Simulation summary

| Crystal | Symmetry | Case | experiment | Theory | Result |
|---|---|---|---|---|---|
| 2H delafossite silver aluminate | - | +4.5% biaxial (0001) strain at constant perpendicular cell length | - | WC | E_strained − E_unstrained 47.28 meV atom⁻¹; average in-plane normal stress (+ tensile, − compressive) 13.70 GPa |
| PtCu | P-6m2 | - | - | EAM (force field) | volume 12.7 Å³/atom |
| CaZn2P2 | P-3m1 | - | volume = 19.31 Å³/atom (diffraction) | GGA-PBEsol | volume 18.5 Å³/atom |
| monoclinic Ca8Ge2O14V | C2 | - | - | PBE+U | formation energy per atom -3.00 eV/atom |
| hexagonal ordered W0.5Mo0.5Se2 | P-6m2 | -1.2% (0001) biaxial strain | - | PBE+D3(BJ) | strain perpendicular to the (0001) plane 0.498 % |
| monoclinic N2OSiTi | Cc | +0.5% uniaxial deformation along [001] | - | SevenNet-0 (machine-learned potential) | E_strained − E_unstrained 0.139 meV atom⁻¹; uniaxial tensile stress (negative in compression) 0.607 GPa |
| tetragonal ordered Mg0.5Hg0.5I2 | P-4m2 | - | - | GW (G0W0 from LDA) | theoretical energy gap 2.91 eV |
| cubic ordered Mg0.75Zn0.25O | P-43m | -1.5% biaxial (001) strain at constant perpendicular cell length | - | GGA-PBE | theoretical direct gap Eg,dir 2.761 eV |
| hexagonal AsBGaN | P-6m2 | - | - | LDA | volume 15.6 Å³/atom |
| NaLiMg2F6 | Amm2 | at 2.5 GPa | - | r²SCAN | conduction-band effective mass 0.59 m0 |
| orthorhombic ordered AlP0.5As0.25Sb0.25 | Pmm2 | - | - | revTPSS | theoretical energy gap 0.52 eV |
| orthorhombic C3Ge7 | Imm2 | - | - | GFN1-xTB (tight binding) | volume 16.9 Å³/atom |